First-principles data

[HSE] trirutile-type Bi2MgO6: volume per atom = 13 Å³ per atom
[r2SCAN+rVV10] NiAl31Bi16P16 [C2, monoclinic]: volume per atom = 25 Å³ per atom
[r²SCAN] Fe2CoGe [Pmmn, orthorhombic]: volume per atom = 12 Å³ per atom
[r²SCAN] Y3RhGa3 [Cmcm, orthorhombic]: volume per atom = 22 Å³ per atom
[HSE] Sr3Fe3TaSi2O14 [P321, trigonal]: volume per atom = 13 Å³ per atom
[r2SCAN+rVV10] Y3CoO6 [Cmc21, orthorhombic]: volume per atom = 13 Å³ per atom
[r²SCAN] Zn2InGaO5 [R3m, rhombohedral]: volume per atom = 12 Å³ per atom
[r²SCAN] SrLa2O4 [Pnma, orthorhombic]: volume per atom = 17 Å³ per atom
[r2SCAN+rVV10] ThAsS [P4/nmm, tetragonal]: volume per atom = 22 Å³ per atom
[r²SCAN] Cs2CdI4 [Pnma, orthorhombic]: volume per atom = 51 Å³ per atom [expt.: Cs2CdI4 (P21/m): volume = 48.66 Å³/atom (295 K, diffraction)]
[r2SCAN+rVV10] CoSb3 [Im-3, cubic], non-spin-polarized: volume per atom = 23 Å³ per atom [expt.: CoSb3 (Im-3): volume = 23.05 Å³/atom (diffraction)]
[r2SCAN+rVV10] K2GeSe3 [P-1, triclinic]: volume per atom = 31 Å³ per atom